Simulation summary

Compound; Space group; Case; Method; Remark; Result; experiment
Al5P4As; Cm; -; WC; -; harmonic average of the effective mass of holes over crystal directions 0.363 m_e; -
orthorhombic GeSc2Te4; Cccm; -; RPBE; -; harmonic average of the effective mass of holes over crystal directions 0.496 m_e; -
beta-NaFeO2-type magnesium silicon nitride; -; +3% uniaxial strain along [100]; GGA-PBE; -; harmonic average of the effective mass of holes over crystal directions 1.384 m_e; -
PbZrO3; P4mm; -2% biaxial strain in the (001) plane; GGA-PBEsol; -; "harmonic average of the effective mass of holes over crystal directions 0.523 m_e; mean in-plane stress σ_∥ (positive = tensile) -3.845 GPa"; -
tetragonal SrTiO3 (strontium titanate); P4mm; +1.6% biaxial strain in the (001) plane, other dimensions held; GGA-PBE; doubtful; harmonic average of the effective mass of holes over crystal directions 1.142 m_e; -
Cu2InScO4; P2/m; -; PW91; doubtful; harmonic average of the effective mass of holes over crystal directions 4.259 m_e; -
rhombohedral PbZnTe2; R3m; -; r²SCAN; -; harmonic average of the effective mass of holes over crystal directions 0.416 m_e; -
wurtzite cadmium sulfide; -; +2.25% shear strain between [11-20] and [0001]; LDA; -; "harmonic average of the effective mass of holes over crystal directions 0.296 m_e; elastic strain energy 0.593 meV per atom; shearing stress 0.354 GPa"; unstrained CdS (wurtzite, P63mc): hole mass 0.8 m_e
orthorhombic Ta2O5 (tantalum pentoxide); Cmmm; +1% biaxial strain in the (100) plane; r²SCAN; -; "harmonic average of the effective mass of holes over crystal directions 2.187 m_e; elastic strain energy 4.153 meV per atom; mean in-plane stress σ_∥ (positive = tensile) 4.994 GPa"; -
orthorhombic SiMoN2Br4; Amm2; -; GLLB-SC; -; harmonic average of the effective mass of holes over crystal directions 1.159 m_e; -
rhombohedral ScInN2; R-3m; -; WC; doubtful; harmonic average of the effective mass of holes over crystal directions 0.413 m_e; -
alpha-cesium lead bromide; -; -; GGA-PBEsol; -; harmonic average of the effective mass of holes over crystal directions 0.137 m_e; CsPbBr3 (Pnma): hole mass 0.26 m_e (angle-resolved photoelectron spectroscopy)
monoclinic Sc5In2GaN8; Cm; +1.5% uniaxial strain along [100], other dimensions held; LAK; -; harmonic average of the effective mass of holes over crystal directions 0.772 m_e; -
tetragonal CdZn4S5; I-4m2; -; GGA-PBE; -; "harmonic average of the effective mass of holes over crystal directions 0.360 m_e; Hill-averaged shear modulus G_H 28.43 GPa; modulus of elasticity (Hill average) 74.56 GPa; C11 111.4 GPa; C12 30.34 GPa"; -
orthorhombic CdSeO4 (cadmium selenate); Cmcm; +2.25% uniaxial strain along [100]; GGA-PBE; -; "harmonic average of the effective mass of holes over crystal directions 1.792 m_e; elastic strain energy 1.914 meV per atom; uniaxial normal stress (compression negative) 1.816 GPa"; -
Ge3Si7; Imm2; -1.5% biaxial strain in the (001) plane; r²SCAN; -; "harmonic average of the effective mass of holes over crystal directions 0.184 m_e; elastic strain energy 5.180 meV per atom; mean in-plane stress σ_∥ (positive = tensile) -2.713 GPa"; -
monoclinic In2GeSiO7; Cm; +1.5% uniaxial strain along [100], other dimensions held; GGA-PBEsol; doubtful; harmonic average of the effective mass of holes over crystal directions 1.581 m_e; -
tetragonal CaPbZrHfO6; I-4; on the lattice of SrPbZrHfO6; GGA-PBEsol; -; harmonic average of the effective mass of holes over crystal directions 1.364 m_e; -
SnGeN2; Ima2; +0.5% biaxial strain in the (001) plane; PW91; -; "harmonic average of the effective mass of holes over crystal directions 0.616 m_e; elastic strain energy 0.493 meV per atom; mean in-plane stress σ_∥ (positive = tensile) 1.052 GPa"; -
rhombohedral Hf3SSe5; R3; +0.5% biaxial strain in the (0001) plane; SCAN; -; harmonic average of the effective mass of holes over crystal directions 0.600 m_e; -
orthorhombic Sn2GeSiO8; Pmmm; +1% biaxial strain in the (100) plane; r²SCAN; -; "harmonic average of the effective mass of holes over crystal directions 1.631 m_e; elastic strain energy 2.044 meV per atom; mean in-plane stress σ_∥ (positive = tensile) 3.480 GPa"; -
monoclinic Hf2TiS6; C2/m; +1% biaxial strain in the (001) plane; PBE+D3(BJ); -; "harmonic average of the effective mass of holes over crystal directions 0.563 m_e; elastic strain energy 1.971 meV per atom; mean in-plane stress σ_∥ (positive = tensile) 1.667 GPa"; -
orthorhombic Ga8PAs6Sb; Pmm2; +2% biaxial strain in the (001) plane; GLLB-SC; -; harmonic average of the effective mass of holes over crystal directions 0.078 m_e; -
Sc2Ge2S5; -; two-dimensional structure; GGA-PBEsol; -; harmonic average of the effective mass of holes over crystal directions 0.965 m_e; -
cubic Cs2LiIrC6N6; Fm-3m; -; GGA-PBEsol; -; harmonic average of the effective mass of holes over crystal directions 2.155 m_e; -
ScTlS2; P63/mmc; -; r²SCAN; -; harmonic average of the effective mass of holes over crystal directions 0.349 m_e; -
monoclinic NaLiY2Te4; Cm; -; LDA; -; harmonic average of the effective mass of holes over crystal directions 0.286 m_e; -
rhombohedral CsMgCl3 (cesium magnesium chloride); R-3m; -; LDA; -; harmonic average of the effective mass of holes over crystal directions 1.415 m_e; -
monoclinic Cd4SSe2Te; Pm; +2% biaxial strain in the (001) plane, other dimensions held; r²SCAN; -; "harmonic average of the effective mass of holes over crystal directions 0.263 m_e; mean in-plane stress σ_∥ (positive = tensile) 2.060 GPa"; -
monoclinic Pb4SSe2Te; Cm; -; GGA-PBEsol; doubtful; harmonic average of the effective mass of holes over crystal directions 0.106 m_e; -
MoWSe4; P-3m1; +1.2% uniaxial strain along [11-20]; PBE+D3(BJ); -; "harmonic average of the effective mass of holes over crystal directions 0.905 m_e; elastic strain energy 1.506 meV per atom; uniaxial normal stress (compression negative) 2.090 GPa"; -
cubic Pb2SnTiO6; Fm-3m; -; r²SCAN; -; harmonic average of the effective mass of holes over crystal directions 0.847 m_e; -